DFT results

- YScPd2 [Fm-3m], (111) face: r²SCAN+rVV10 γ_surf 1.5 J/m²
- LiBeP [P4/nmm]: r²SCAN+rVV10 formation energy -0.7 eV per atom
- Hf5Ge3Si [P6_3/mcm]: r2SCAN mass density 11.58 g/cc, cohesive energy (E_coh) 6.09 eV per atom, electronic DOS g(EF) 0.375 per eV per atom
- MgNiSi [P4/nmm], (001) face: RPBE RPBE ΔE_ads(*H) -0.22 eV, *CH3 adsorption energy ΔE from RPBE 0.74 eV, RPBE ΔΔE_ads (H − CH3) -0.96 eV
- Ca3PBrCl2 [P4/mmm]: r2SCAN cell volume per atom 27 Å³ per atom
- Li2IrGa [F-43m]: PBE cell volume per atom 13 Å³ per atom; vs observed: Li2IrGa (Fm-3m): volume 13.77 Å³/atom (diffraction)
- FeTiTe [F-43m], compare: mixture: RPBE V0 (RPBE) 17.33 Å³ per atom, RPBE enthalpy of formation ΔHf at 0 K -0.434 eV per atom
- K2TiS3 [C2/c]: r²SCAN+rVV10 formation energy -1.6 eV per atom
- matlockite-type BaClF [P4/nmm]: r2SCAN calculated bandgap energy 6.0 eV
- K3Br2Cl [I4/mmm], Br vacancy (V_Br): the study of a defect (r²SCAN, against HSE06's band edges) defect formation energy (DFE) with EF at the center of the band gap, under defect-favoring growth conditions -1.09 eV
- PdAgGe [P-62m]: PBEsol formation energy -0.2 eV per atom
- Li8HfO6 [R-3]: r2SCAN mass density 4.17 g/cc, energy above the convex hull of competing phases -1 meV/atom, cohesive energy (E_coh) 4.80 eV per atom
- NC–Si–NH–Si(O)–F surface dimer under +1% strain: PBE strain and steric energy penalty 0.76 eV per dimer, electron removal energy 6.70 eV
- ReAl6 [Cmcm]: r2SCAN mass density 5.15 g/cc, energy above the convex hull of competing phases 15 meV/atom, cohesive energy (E_coh) 4.37 eV per atom, electronic DOS g(EF) 0.20 per eV per atom; vs observed: density 5.1 g/cm³ (X-ray)
- AgCuI2 [P4/nmm]: r²SCAN+D4 calculated bandgap energy 1.4 eV
- GdOI [P4/nmm]: r²SCAN+rVV10 cell volume per atom 24 Å³ per atom